EAM (force field) predicts that Co6PdPtNi (space group Cm) has a volume of 12 Å³/atom.

PET-OMat-S (machine-learned potential) predicts that pyroxene CaZnGe$_{2}$O$_{6}$ has a volume of 12 Å³/atom. Experiment gives it a volume of 12.01 Å³/atom (298 K, diffraction).

r2SCAN gives Fe$_{4}$Co$_{4}$SiGe$_{3}$ (space group Pm) a volume of 12 Å³/atom.

BEEF-vdW gives Cd$_{4}$OSe$_{2}$S (space group Pc) a volume of 26 Å³/atom.